Calculated properties

CaTiPt2Ge (I-4m2) was studied in r2SCAN, where its electron-phonon resistivity at 300 K equals 47.9 μΩ·cm.
Within PBEsol, HfNbN2 (P63/mmc) is found to have an electron-phonon resistivity at 300 K of 46.6 μΩ·cm.
PtPdNi2Si2 (P4mm) was studied in PBEsol, where its electron-phonon resistivity at 300 K equals 11.2 μΩ·cm.
NiAu3 (I4/mmm) was studied in r2SCAN, where its electron-phonon resistivity at 300 K equals 3.4 μΩ·cm.
Within r2SCAN, Mo2CSi (Imm2) (remark: doubtful: the cells may differ in a second way, such as a distortion that only some of them made, so their differences needn't come from the stated change) is found to have an electron-phonon resistivity at 300 K of 45.2 μΩ·cm.
Within r2SCAN, AlB2-type ScB2 is found to have an electron-phonon resistivity at 300 K of 8.7 μΩ·cm. As measured, it has a resistivity of 15 μΩ cm (295 K).
Mg2LaSi2 (P4/mmm) was studied in r2SCAN, where its electron-phonon resistivity at 300 K equals 20.9 μΩ·cm.
Within r2SCAN, Zr6GaSb (Pm-3) (remark: doubtful) is found to have an electron-phonon resistivity at 300 K of 102.5 μΩ·cm.
Within r2SCAN, WIrCu (P4/nmm) (constrained to the RuIrCu lattice) is found to have an electron-phonon resistivity at 300 K of 12.4 μΩ·cm.
Within PBEsol, Nb3W3AlSn (R3) is found to have an electron-phonon resistivity at 300 K of 99.1 μΩ·cm.
BaRh3Ga2 (P6/mmm) was studied in PBEsol, where its electron-phonon resistivity at 300 K equals 13.4 μΩ·cm.
Within r2SCAN, Ti2TaSb (P4/mmm) is found to have an electron-phonon resistivity at 300 K of 24.7 μΩ·cm.
Within PBEsol, LiAg (Fd-3m) is found to have an electron-phonon resistivity at 300 K of 7.8 μΩ·cm.
Hf2TaC3 (I4/mmm) was studied in r2SCAN, where its electron-phonon resistivity at 300 K equals 16.5 μΩ·cm.
Zr2Mo3N5 (P-6m2) was studied in PBEsol, where its electron-phonon resistivity at 300 K equals 42.6 μΩ·cm.
PtAg3 (P4/mmm) was studied in r2SCAN, where its electron-phonon resistivity at 300 K equals 3.5 μΩ·cm.
ScZn2Si (P4/mmm) was studied in PBEsol, where its electron-phonon resistivity at 300 K equals 9.3 μΩ·cm.
Within PBEsol, Pt3Pd5 (R-3m) is found to have an electron-phonon resistivity at 300 K of 9.5 μΩ·cm.
Within r2SCAN, AgAl4Si (I41/amd) is found to have an electron-phonon resistivity at 300 K of 24.4 μΩ·cm.
Within r2SCAN, Si2CGe (P63mc) ((0001) in-plane biaxial strain of -1.5%) is found to have an electron-phonon resistivity at 300 K of 41.6 μΩ·cm.
Within PBEsol, ZrSi2 (P6422) is found to have an electron-phonon resistivity at 300 K of 26.2 μΩ·cm. In the lab, ZrSi2 (Cmcm) shows a resistivity of 35 μΩ cm (295 K).
Within PBEsol, Ag2Au (Cmcm) is found to have an electron-phonon resistivity at 300 K of 2.9 μΩ·cm.
Within PBEsol, ScZrNi4Al2 (P-6m2) is found to have an electron-phonon resistivity at 300 K of 28.2 μΩ·cm.
Ti4AuC2Sb (P-6m2) was studied in r2SCAN, where its electron-phonon resistivity at 300 K equals 35.0 μΩ·cm.
Within PBEsol, Sc2TiN3 (P-3m1) is found to have an electron-phonon resistivity at 300 K of 20.0 μΩ·cm.
ScHfSb (P4/nmm) was studied in r2SCAN, where its electron-phonon resistivity at 300 K equals 44.5 μΩ·cm.
Within r2SCAN, MgPt2In (P4/mmm) is found to have an electron-phonon resistivity at 300 K of 3.9 μΩ·cm.
B2 RuAl was studied in PBEsol, where its electron-phonon resistivity at 300 K equals 6.6 μΩ·cm. Experiment gives it a resistivity of 14.3 μΩ cm (polycrystal, 300 K, van der Pauw).
Within r2SCAN, W2ZrTiN4 (P3m1) is found to have an electron-phonon resistivity at 300 K of 70.6 μΩ·cm.
Ti3In (Pm-3n) was studied in r2SCAN, where its electron-phonon resistivity at 300 K equals 92.9 μΩ·cm.
Cu3Ag (I4/mmm) was studied in r2SCAN, where its electron-phonon resistivity at 300 K equals 2.2 μΩ·cm.
Within r2SCAN, Ti2WZn (Fm-3m) is found to have an electron-phonon resistivity at 300 K of 33.3 μΩ·cm.